Simulation summary

Formula; Symmetry; Case; Theory; Remark; Result; experiment
β-cristobalite silica; I-42d; under 4 GPa; HSE06@PBE; -; computed smallest direct gap 8.227 eV; SiO2 (P42/mnm) at ambient pressure: optical gap = 8.75 eV (single crystal, 290 K, optical absorption threshold)
half-Heusler TiPdGe; -; under 5 GPa; PET-OMat-S+D3(BJ) (machine-learned potential); -; volume 17 Å³/atom; TiPdGe (P-62m) at ambient pressure: volume = 15.52 Å³/atom (293 K, diffraction)
WC-type vanadium nitride; -; -; PBEsol; doubtful; "resistivity from phonons at 300 K (in the basal plane) 18.69 μΩ cm; resistivity from phonons at 300 K (along c) 19.68 μΩ cm; electron-phonon coupling constant λ 0.076; electrons' mean free path at 300 K 31.36 nm"; "VN (Fm-3m): resistivity = 85 μΩ cm (295 K, handbook value), electron–phonon coupling constant = 0.54 (by McMillan's formula, Coulomb parameter 0.11); VN (NaCl type, Fm-3m): resistivity = 85.9 μΩ cm (298 K)"
magnesium oxide (MgO); -; -; PBE0@PBE; -; computed smallest direct gap 7.195 eV; band gap = 7.7 eV (approximate)
hexagonal close-packed osmium; -; under 6 GPa; PET-OMAD-S (machine-learned potential); -; volume 14 Å³/atom; Os (P63/mmc) at ambient pressure: volume = 13.98 Å³/atom (diffraction)
β-lead dioxide; -; under 1.5 GPa; r2SCAN; -; change in volume -1.081 %; -
rock-salt InN; Fm-3m; -; PBEsol; -; energy of formation 0.2 eV/atom; InN (P63mc): formation enthalpy = -4.2 kcal/mol (298 K)
zinc telluride (ZnTe); -; -; PET-MAD-S 1.6 (machine-learned potential); -; volume 29 Å³/atom; volume = 28.22 Å³/atom (diffraction)
Heusler HfNi2Sn; -; -; MS2; -; volume 15 Å³/atom; volume = 15.19 Å³/atom (diffraction)
AgCuPt; F-43m; -; revPBE; -; lowest optical phonon at the zone centre (negative if imaginary) 124.9 cm⁻¹; -
ScInAl2N4; P4mm; -; PBEsol; -; "elastic constant C33 346.4 GPa; elastic constant C44 169.2 GPa; Poisson's ratio (Hill average) 0.218; longitudinal speed of sound in a polycrystal 8.573 km/s; transverse speed of sound in a polycrystal 5.150 km/s; elastic Debye temperature 780.0 K"; -
Ti2AlN; P63/mmc; -3% biaxial strain in the (0001) plane, other dimensions held; PET-MAD-S 1.6 (machine-learned potential); -; "energy relative to the unstrained cell 23.64 meV/atom; mean in-plane stress, positive in tension -10.62 GPa"; -